compound & symmetry & case & lab value & method & volume [Å³ per atom] \\
\hline
Ga4ZnSr & P6/mmm, no. 191 & - & - & DFT-r2SCAN & 21 \\
ScAgO2 & P63/mmc & - & - & DFT-r2SCAN & 14 \\
WZnO4 & I4_1/a, no. 88 & - & WZnO4 (P2/c): volume = 11.03 Å³/atom (diffraction) & N12 & 11 \\
Al5InAs3P3 & P3m1, no. 156 & (0001) biaxial strain, ε = -1% & - & GFN1-xTB (tight binding) & 22 \\
Al4CuW & I4/mmm, no. 139 & - & - & DFT-r2SCAN & 18 \\
Al4ScSb4P & I-4, no. 82 & - & - & DFT-PBEsol & 28 \\
ZnO & - & - & volume = 11.90 Å³/atom (298 K, diffraction) & AM05 & 12 \\
CoZnTi4N2 & Amm2, no. 38 & (010) biaxial strain, ε = -1.2% & - & PET-OMat-S (machine-learned potential) & 12 \\
NiMo & Pmma, no. 51 & - & - & DFT-PBEsol & 13 \\
VBaPO6 & P312, no. 149 & - & VBaPO6 (P21/c): volume = 13.70 Å³/atom (diffraction) & PET-OMAD-S (machine-learned potential) & 13 \\
HfPd2Te6 & R-3 & - & - & DFT (LDA) & 25 \\
CaSr5Ge2O2 & I4/mmm, no. 139 & - & - & DFT-PBEsol & 24 \\
Ag2RhTi & I4/mmm, no. 139 & at 4.5 gigapascals & - & OFR2 & 15 \\
HfTeH2 & R3m, no. 160 & - & - & r²SCAN+SOC & 14 \\
Zr2N2Te & P6_3/mmc, no. 194 & at 15 gigapascals & - & DFT-PBEsol & 15 \\
Hg4CdS2Se3 & Imm2, no. 44 & - & - & AM05 & 28 \\